Computed values

infinite-layer SrCuO2 (space group P4/mmm), (001)-plane biaxial strain: -0.8% / PET-OMAD-S (machine-learned potential) (remark: without LO-TO splitting) / highest Γ-point phonon frequency 539 1/cm [observed: unstrained SrCuO2 (Cmcm): highest zone-centre phonon 580 cm⁻¹ (single crystal, polarized far-infrared reflectivity fit)]
orthorhombic AlBNP (space group Pmm2), (010)-plane biaxial strain: -2% / CHGNet 0.3.0 (machine-learned potential) (remark: doubtful: it relaxed to a cell whose proportions differ from the given one's by over 8%; without LO-TO splitting) / highest Γ-point phonon frequency 648 1/cm
NbW3 (space group Immm) / DFT-PBEsol (remark: without LO-TO splitting) / highest Γ-point phonon frequency 263 1/cm
rhombohedral MgHg2ZnS4 (space group R3m) / DFT-PBEsol (remark: without LO-TO splitting) / highest Γ-point phonon frequency 363 1/cm